Simulation summary

crystal	space group	case	theory	remark	result	experimental value
Zr$_{2}$TiGeO$_{8}$	I$\bar{4}$	substitutional Sb impurity at the Ge site, site fraction 1/4	LDA	-	net magnetic moment of the simulation cell (spin only) 0.999 μB; maximum site-projected spin moment 0.228 μB	-
FeIr$_{3}$	P4/mmm	substitutional Bi impurity at the Ir site (site 2 of 2), site fraction 1/24	LDA	-	electronic DOS in a window of about ±0.4 eV centered on the Fermi energy 1.161 states/eV per atom; spin polarisation near the Fermi level 0.99 %; maximum site-projected spin moment 1.916 μB	-
(100) Sn$_{2}$HgBi$_{2}$ surface	P4/mbm	thickness t = 12.9 Å	r2SCAN	-	surface formation energy 0.2 J/m^2	-
B4CO4	I-4	(110) surface, 12.1 Å film	HSE06	-	average nearest-neighbor distance 1.463 angstrom; slab thickness between the outermost nuclei 11.10 angstrom; minimum nearest-neighbour distance 1.359 angstrom	-
Pd$_{2}$Au$_{8}$Ag	C2/m	-	HSE06	-	electronic DOS in a window of about ±0.4 eV centered on the Fermi energy 0.244 states/eV per atom	-
Ru$_{2}$Cu$_{7}$Al$_{3}$	P3m1	-	PET-MAD-S 1.6 (machine-learned potential)	-	E$_{form}$ -0.2 eV atom⁻¹	-
Pb$_{3}$CdSn$_{2}$Te$_{6}$	Pm	neutral vacant Te site (next to 3 Pb and 3 Sn), periodic cell with 24 atoms	HSE06	-	electronic DOS in a window of about ±0.4 eV centered on the Fermi energy 0.137 states/eV per atom	-
Mg3La	-	(0001) film, about 8 Å thick, with Cd for the outermost La	PBEsol	-	average nearest-neighbor distance 3.108 angstrom; height difference Δz between the highest and lowest atoms 5.149 angstrom; distance from a substituted site to the nearest host atom in the film 2.972 angstrom	-
V$_{2}$Pd$_{5}$	C2/c	-	r2SCAN	-	atomic volume 15 A^3/atom	-
skutterudite rhodium triarsenide	-	-	r2SCAN	-	cell parameter a 8.499 angstrom	a = 8.443 Å
In$_{2}$Hf$_{2}$O$_{7}$	C2/m	-	vdW-DF3-opt1	-	atomic volume 15 A^3/atom	-
ZrTa$_{3}$Pt$_{2}$Ge$_{4}$	Cm	-	HSE06	doubtful: the cell and its end members may not have kept one structure	formation energy referenced to the C2/m phases of Zr$_{2}$PtGe$_{2}$ and Ta$_{2}$PtGe$_{2}$ 13.82 meV/atom	-
Pt$_{3}$TeS$_{2}$Se$_{3}$	Cm	neutral vacant S site (site 2 of 2), 27-atom supercell, elemental reference states	rVV10	-	ΔE$_{f}$ 1.6 eV	-
BaCaCdAs2	Cmc21	(110) surface, 8.6 Å film	r2SCAN	-	conduction band minimum below the vacuum level 2.0 eV	-
(110) CsVCl$_{6}$ surface	F$\bar{4}$3m	thickness t = 7.1 Å	HISS	doubtful: it includes the strain energy of another functional's geometry	surface formation energy 0.0 J/m^2	-
Pd$_{3}$Cu$_{2}$	P4/mmm	-	r2SCAN	-	atomic volume 14 A^3/atom	-
wurtz-stannite Ag$_{2}$CdSiS$_{4}$	-	substitutional Nb impurity at the Cd site, site fraction 1/4	PBEsol	-	ΔE$_{sub}$ 1.8 eV	-
Zr2CoGa3	P63/mmc	-	r2SCAN	-	electronic DOS in a window of about ±0.4 eV centered on the Fermi energy 0.878 states/eV per atom	-
Mg$_{4}$YCu	Cmmm	substitutional Pb impurity at the Mg site (site 2 of 6), site fraction 1/32	r2SCAN+SOC	doubtful: it includes the strain energy of another functional's geometry	ΔE$_{sub}$ -0.7 eV	-
ZrTi$_{5}$C$_{6}$	C2/m	neutral vacant C site (site 1 of 2), periodic cell with 36 atoms	LDA	-	electronic DOS in a window of about ±0.4 eV centered on the Fermi energy 0.223 states/eV per atom	-
(010) Nb$_{8}$Ir surface	Fmmm	thickness t = 9.7 Å	r2SCAN	-	surface formation energy 2.8 J/m^2	-
Sc$_{3}$Ga$_{2}$N$_{5}$	-	film, in (001) orientation,, slab thickness ca. 8 Å, Miller indices {110} in the underlying cubic lattice, P substitution at the outermost N positions	optB88-vdW	-	work function φ 4.9 eV	-
monoclinic WO3	P21/c	Pb substituting for W (site 2 of 2), 1 in 8	vdW-DF-cx	doubtful: the moment doesn't fit the electron count, so bands are partly filled on this k-mesh	net magnetic moment of the simulation cell (spin only) 1.05 μB; maximum site-projected spin moment 0.102 μB	-
SrCaMnSe$_{3}$	Cmcm	substitutional P impurity at the Se site (6-fold site), site fraction 1/18	r2SCAN+rVV10	not the ground state	net magnetic moment of the simulation cell (spin only) 29 μB; maximum site-projected spin moment 4.319 μB	-
monoclinic PtPdRb$_2$O$_4$	Pm, #6	Va$_{\mathrm{Pt}}^{0}$ defect, 32-atom cell, from the pure elements	SevenNet-l3i5 (machine-learned potential)	-	ΔE$_{f}$ 2.6 eV	-
magnesium aluminum oxide	Cmcm	substitutional C impurity at the O site (next to 3 Al), site fraction 1/24	LDA	-	net magnetic moment of the simulation cell (spin only) 2 μB; maximum site-projected spin moment 1.428 μB	-
Sn$_{3}$GeSi$_{6}$	Cm	neutral Ge-on-Si antisite defect (site 1 of 6), 30-atom supercell, elemental reference states	LDA	doubtful: it includes the strain energy of another functional's geometry	ΔE$_{f}$ -0.1 eV	-
HgZnS$_{2}$	I$\bar{4}$2d	substitutional Li impurity at the Zn site, site fraction 1/8	HSE06	doubtful: it includes the strain energy of another functional's geometry	ΔE$_{sub}$ 0.9 eV	-
(100) Pd$_{2}$PtGe$_{2}$ surface	Cmc2$_{1}$	thickness t = 5.7 Å	r2SCAN	-	surface formation energy 1.2 J/m^2	-
(110) Mo$_{2}$GeSi$_{3}$ surface	P4mm	thickness t = 9.1 Å	mBEEF	doubtful: it includes the strain energy of another functional's geometry	surface formation energy 2.2 J/m^2	-
Cr$_{4}$AgZnSe$_{8}$	F$\bar{4}$3m	-	r2SCAN+rVV10	doubtful: it includes the strain energy of another functional's geometry	E$_{form}$ -0.7 eV atom⁻¹	-
(100) Nb$_{2}$Te$_{3}$ surface	C2/m	thickness t = 12.4 Å	PET-OMAD-S (machine-learned potential)	-	surface formation energy 0.2 J/m^2	-